DFT results

compound & symmetry & system & experiment & method & remark & volume [Å³ per atom] \\
\hline
ordered In0.5Ga0.5Se0.5Te0.5 & Fmmm & - & - & PET-MAD-S 1.6 (machine-learned potential) & - & 28.8 \\
antifluorite K2Se & Fm-3m & - & volume 37.69 Å³/atom (diffraction) & r2SCAN meta-GGA & - & 37.7 \\
ZrNbMoN3 & P21/m & +2% uniaxial strain along [001] & - & DFT (PBEsol) & - & 10.7 \\
HfVCN & R3m & +2% strain applied along the [1-100] axis & - & PET-OMat-S (machine-learned potential) & - & 10.7 \\
GeZrO4 & Cmmm & - & GeZrO4 (I41/a): volume 10.41 Å³/atom (diffraction) & PET-MAD-S 1.6 (machine-learned potential) & - & 11.1 \\
FeBi2LaO6 & R3 & - & - & DFT (PBEsol) & - & 14.7 \\
Cd2SbBr & P3m1 & under 4 GPa & - & PBE+D3(BJ) & - & 27.3 \\
ZnSn5O6 & Pmm2 & +2% strain applied along the [010] axis & - & PBE+D3(BJ) & - & 17.3 \\
ordered Cd0.5Zn0.5Te & P3m1 & - & - & PET-OMat-S (machine-learned potential) & - & 32.9 \\
ordered Ta0.5Nb1.5VC3 & C2/m & -0.8% strain applied along the [010] axis & - & DFT (PBEsol) & - & 10.3 \\
TaGaSr2O6 & I4/m & -1% strain applied along the [001] axis & unstrained TaGaSr2O6 (I4/m): volume 12.27 Å³/atom (298 K, diffraction) & DFT (PBE) & - & 12.6 \\
rock-salt TaC & Fm-3m & - & volume 11.04 Å³/atom (diffraction) & DFT (PBEsol) & - & 11.0 \\
ordered Cd0.75Mg0.25Se0.75Te0.25 & P3m1 & - & - & PBEsol+D3(BJ) & - & 28.2 \\
NiAl3 & R-3m & - & - & EAM (force field) & doubtful: it relaxed to a cell whose proportions differ from the given one's by over 8% & 15.3 \\
AlTaC2 & P4/mmm & - & - & r2SCAN+rVV10 & - & 10.4 \\
CuKCl3 & Pm-3m & - & CuKCl3 (P21/c): volume 24.06 Å³/atom (diffraction) & DFT (PBE) & - & 22.9 \\
Co9WTaTi & P3m1 & - & - & EAM (force field) & - & 12.4 \\
Cd3SSe2 & Cm & -1% strain applied along the [001] axis & - & Stillinger-Weber (force field) & - & 26.6 \\
Ti2VCu3 & P3m1 & at 6 GPa & - & DFT-LDA & - & 12.3 \\
Sn3HfS8 & C2/m & (100) biaxial strain, ε = +0.5% & - & MACE-MPA-0+D3(BJ) (machine-learned potential) & - & 22.2 \\
zinc-blende GaN & F-43m & at 1.5 GPa & GaN (P63mc) at ambient pressure: volume 11.52 Å³/atom (diffraction) & DFT (PBE) & - & 11.7 \\
2H-SiC & P6_3mc & under 15 GPa & SiC (P63mc) at ambient pressure: volume 10.34 Å³/atom (diffraction) & MEAM (force field) & - & 9.8 \\
cubic Sc2O3 & Ia-3 & - & volume 11.92 Å³/atom (diffraction) & MACE-MPA-0 (machine-learned potential) & - & 12.2 \\
NbWSi4 & Amm2 & - & - & PET-OMAD-S (machine-learned potential) & - & 14.0 \\